rhombohedral CsAsF6 (R-3) was studied in RPBE, where its volume equals 20.7 Å³ per atom.

Within DFT (PBEsol), Sr2NbWO6 (P4/m) (at 12 GPa) is found to have a volume of 12.0 Å³ per atom.

Within DFT (LDA), tetragonal Hf2Zr2TiN5 (I4mm) is found to have a volume of 11.0 Å³ per atom.

diamond cubic Si (Fd-3m) was studied in BLYP, where its volume equals 21.7 Å³ per atom. Experiment gives Si (Fd-3m) a volume of 20.02 Å³/atom (298 K, diffraction).

Within EAM (force field), 3C-Ag is found to have a volume of 17.1 Å³ per atom. Experimentally, Ag (Fm-3m) has a volume of 16.87 Å³/atom (diffraction).

Within MACE-MPA-0 (machine-learned potential), ScTaO4 (I-4m2) is found to have a volume of 13.5 Å³ per atom.

rhombohedral Sb2Se3 (R-3m) was studied in PET-OMat-S+D3(BJ) (machine-learned potential), where its volume equals 26.5 Å³ per atom. In the lab, Sb2Se3 (Pnma) shows a volume of 27.09 Å³/atom (diffraction).

Within GFN1-xTB (tight binding), orthorhombic B4NP2As (Amm2) (P = 8 GPa) is found to have a volume of 10.4 Å³ per atom.